Formula  Symmetry  System  lab value  Functional  Remark  Result
trigonal indium gallium arsenide InGaAs2  P3m1, no. 156  ε_biax = -1% in the (10-10) plane  -  DFT (PBE)  without LO-TO splitting  top zone-centre optical mode 238 cm-1
rutile titanium dioxide  -  external pressure of 4.5 GPa  TiO2 (rutile, P42/mnm) at ambient pressure: smallest direct gap 3.2 eV  PW91  -  computed direct band gap 1.845 eV
rocksalt strontium sulfide  Fm-3m, no. 225  -  volume 27.27 Å³/atom (diffraction)  r2SCAN meta-GGA  -  cell volume per atom 27.6 Å^3/atom
tetragonal BST50  P4/mmm, no. 123  ε_biax = -0.75% in the (100) plane  -  PET-OMat-S (machine-learned potential)  -  ΔE vs. the undeformed cell 1.447 meV atom⁻¹; mean in-plane stress (negative in compression) -2.474 GPa
IrNiGeSi  Pmc21  -1% uniaxial strain along [010]  -  DFT (PBEsol)  -  N(E) within ~0.2 eV of EF 0.336 states/eV per atom; ΔE vs. the undeformed cell 0.573 meV atom⁻¹; σ (uniaxial, tension positive) -1.428 GPa
LuYO2F2  R3m  -  -  SevenNet-0 (machine-learned potential)  -  c44 75.56 GPa; Poisson's ratio from the Hill-averaged bulk and shear moduli 0.299; aggregate compressional wave velocity VP 5.549 km/s; transverse elastic wave velocity in the polycrystal 2.970 km/s; Debye characteristic temperature from elastic data 420.5 K
α-SnO  P4/nmm  -  band gap 0.7 eV (indirect, approximate)  DFT-LDA  -  computed E_gap 0.19 eV
L12 SnNi3  Pm-3m  -  -  DFT (PBEsol)  -  Fermi-surface average of vF 1.627 10⁵ m/s
trigonal Li2ClBr  P3m1, no. 156  -  -  revPBE+D3(BJ)  -  ε(0) 4.5
tetragonal lead titanium tin oxide Pb3Ti2SnO9  P4mm, no. 99  ε_biax = -1.5% in the (001) plane  -  r2SCAN meta-GGA  doubtful: it includes the strain energy of another functional's geometry  ΔE vs. the undeformed cell 1.814 meV atom⁻¹
monoclinic palladium nickel germanide PdNiGe2  P2_1/m, no. 11  -  -  vdW-DF-cx  -  ΔEf -0.33 eV atom⁻¹
hexagonal LiVNBr  P-6m2, no. 187  external pressure of 2 GPa  -  PBE+D3(BJ)  -  N(E) within ~0.2 eV of EF 0.430 states/eV per atom; spin polarisation in the vicinity of the Fermi level -6.01 %; maximum local spin moment 0.793 Bohr magnetons
Pb2ZrSnO6  Amm2  -  -  DFT (PBEsol)  -  computed direct band gap 2.347 eV
orthorhombic CsPbClI2  Pmmm, no. 47  external pressure of 1 GPa  -  WC  -  computed E_gap 2.18 eV
TiSn2S3Se3  -  2D sheet, +0.5% uniaxial strain along the shortest lattice vector  -  HSE06 hybrid DFT  doubtful  ionization energy 6.62 eV
orthorhombic titanium vanadium oxide TiVO4  Cmmm, no. 65  -  -  DFT (PBE)  -  ΔEf -2.65 eV atom⁻¹